Calculated properties

| Compound | Space group | Case | measured | Theory | Remark | Result |
|---|---|---|---|---|---|---|
| B2TaNbO8 | I-4m2 | uniaxial [110] strain of +2% | - | HSE06@PBE | - | calculated direct band gap 5.170 eV |
| C14 HfFe2 | P63/mmc | - | - | PBEsol | - | heat of formation -0.36 eV atom⁻¹ |
| HfZrS4 | - | sheet | - | HSE06@PBE | - | calculated direct band gap 2.235 eV |
| Cd3SiO5 | P4/nmm | under biaxial strain of +1% in the (001) plane, other dimensions fixed | - | PBEsol | - | nearest-neighbor distance averaged over all atoms 1.911 Å; min. Cd–1NN distance 2.153 Å; maximum distance from Cd to its first-shell neighbors 2.492 Å |
| In4Ga2NSb5 | P3m1 | - | - | PBEsol | - | theoretical density 5.789 g/cm^3; nearest-neighbor distance averaged over all atoms 2.566 Å; lattice parameter along the a axis 4.336 Å; lattice parameter c 21.52 Å; ⟨d⟩ from the N site to its 4 NNs 2.385 Å |
| La2BiO2 | I4/mmm | - | - | MACE-MPA-0 (machine-learned potential) | - | average volume per atom 23.6 A^3/atom |
| GeSb2Se4 | I-4m2 | at 1 GPa | - | WC | - | average volume per atom 25.8 A^3/atom |
| ScSbSeTe2 | - | sheet, +1% biaxial strain in its plane | - | LDA | doubtful | EA 4.20 eV |
| GeCrTe3 | R-3 | +2% equibiaxial strain in (0001) | unstrained GeCrTe3 (R-3): band gap 0.6 eV (indirect, approximate) | LDA | - | calculated bandgap 0.00 eV |
| chalcopyrite CuInTe2 | - | +2.25% equibiaxial strain in (110) | - | PBE | - | energy difference ΔE with respect to the unstrained lattice 7.506 meV atom⁻¹; average in-plane normal stress (+ tensile, − compressive) 1.724 GPa |
| TaVS5 | I4mm | at 6 GPa | - | PET-OMat-S (machine-learned potential) | - | average volume per atom 27.4 A^3/atom |
| TiNbC | P3m1 | - | - | PBE | - | average volume per atom 13.6 A^3/atom |
| B2 MnNi | Pm-3m | - | volume 13.23 Å³/atom (diffraction) | PBE | not the ground state | average volume per atom 12.2 A^3/atom |
| HfTi6N7 | I4/mmm | +1% equibiaxial strain in (001) | - | GFN1-xTB (tight binding) | - | energy difference ΔE with respect to the unstrained lattice 2.875 meV atom⁻¹; average in-plane normal stress (+ tensile, − compressive) 4.093 GPa |
| CdHgTe2 | P-4m2 | uniaxial [100] strain of +2% | - | Stillinger-Weber (force field) | - | frequency of the lowest Γ-point optical mode (negative values denote imaginary frequencies) 63.15 cm⁻¹ |
| LiBiV4O12 | P-1 | at 7.5 GPa | - | r2SCAN | - | average volume per atom 11.0 A^3/atom |
| Cd5S2Se2Te | I-4m2 | - | - | PBEsol | - | effective mass of electrons 0.06 m_0 |
| Mg2Ta2VO8 | C2/c | - | - | PBE+U | - | heat of formation -3.13 eV atom⁻¹ |
| MgCdZn2S4 | P3m1 | - | - | MACE-MPA-0 (machine-learned potential) | - | bulk modulus 59 GPa |
| YCuOS | Pmm2 | +2.4% biaxial strain in the (001) plane | - | PBEsol | - | lattice parameter along the a axis 3.910 Å; lattice parameter b 4.335 Å; lattice parameter c 3.995 Å; theoretical density 4.917 g/cm^3; nearest-neighbor distance averaged over all atoms 2.193 Å; min. S–1NN distance 2.369 Å |
| TaWMo2Ge4Si4 | Imm2 | at 5 GPa | - | MACE-MPA-0 (machine-learned potential) | - | average volume per atom 14.3 A^3/atom |
| CuBiOTe | P4/nmm | +0.5% equibiaxial strain in (001) | - | PBEsol | doubtful | DOS near E_F (about ±0.2 eV) 0.105 states/eV per atom |
| hexagonal-diamond Ge | - | -1.2% equibiaxial strain in (0001) | - | PBE | - | frequency of the lowest Γ-point optical mode (negative values denote imaginary frequencies) 51.12 cm⁻¹ |
| SnO | - | sheet | - | PBEsol | - | ionization potential (IP) 5.41 eV |